[LDA] CdZn5Se4Te2 (P31m), (0001)-plane biaxial strain: -0.8%: computed smallest direct gap = 0.839 eV
[r²SCAN0] Bi2InSbTe6 (Pm): computed smallest direct gap = 1.715 eV
[PBE0] PbHg3SSe3 (P3m1) (remark: doubtful): computed smallest direct gap = 1.379 eV
[PBEsol] LiBGeO4 (I-4), (110)-plane biaxial strain: -0.5%: computed smallest direct gap = 4.990 eV
[DD-RSH-CAM] LiH3NBr (P21): computed smallest direct gap = 7.828 eV
[HSE06] LuSiO (R-3m): computed smallest direct gap = 1.659 eV, hole mass (harmonic mean over directions) = 0.618 m_e, shear modulus (Hill average) = 73.09 GPa, Young's modulus (Hill average) = 181.5 GPa, elastic constant C11 = 225.5 GPa, elastic constant C12 = 84.53 GPa
[LDA (VWN)] Cs2InBiI6 (R-3): computed smallest direct gap = 0.908 eV
[HSE06] ordered Hg0.6Zn0.4S0.4Te0.6 (Imm2): computed smallest direct gap = 0.542 eV
[r²SCAN50] C2INO (P-1): computed smallest direct gap = 5.628 eV
[HSE06] zinc diphosphide (ZnP2) (Pna21), under an applied pressure of 5 GPa: computed smallest direct gap = 2.618 eV; vs measured: ZnP2 (P41212) at ambient pressure: smallest direct gap = 2.46 eV (optical spectra)
[HISS] W3Se2Te4 (P-6m2), using the V3Se2Te4 cell parameters: computed smallest direct gap = 0.396 eV
[r²SCAN+rVV10] C28H24N2O4S4 (P-1): computed smallest direct gap = 1.446 eV